Simulation summary

Task: estimate the DFT-r2SCAN result for Mg2Rh4GaGe (P4/mmm).
Answer: formation energy -0.71 eV per atom

As measured, CuGaTe2 (I-42d) has a thermal conductivity of 5.5 W/(m K) (polycrystal, 97% dense, 300 K, absolute steady-state method).
Task: estimate the Boltzmann equation in r²SCAN+rVV10 result for chalcopyrite CuGaTe2.
Answer: share of the lattice thermal conductivity that is tunnelling between modes at 300 K by the Boltzmann equation in r2SCAN 1.00 %, ratio of the best direction's lattice thermal conductivity to the worst's at 300 K by the Boltzmann equation in r2SCAN 1.00, lattice thermal conductivity in its worst direction at 300 K by the Boltzmann equation in r2SCAN 13.14 W/(m K), mean width of the phonons, as a share of their frequency, at 300 K by the Boltzmann equation in r2SCAN 1.00 % and mean lattice thermal conductivity at 300 K by the Boltzmann equation in r2SCAN 13.15 W/(m K)

Task: estimate the DFT-HSE06 result for Y2GaTe (Cmcm).
Answer: free path beyond which half of the heat is carried at 300 K by the Boltzmann equation in HSE06 22.7 nm and share of the heat-carrying phonons' scattering that is by four-phonon collisions at 300 K by the Boltzmann equation in HSE06 12.7 %

Q: What does r²SCAN+U give for LiNbO3-type NiTiO3?
A: The shear modulus is 85 GPa and the Young's modulus is 223 GPa.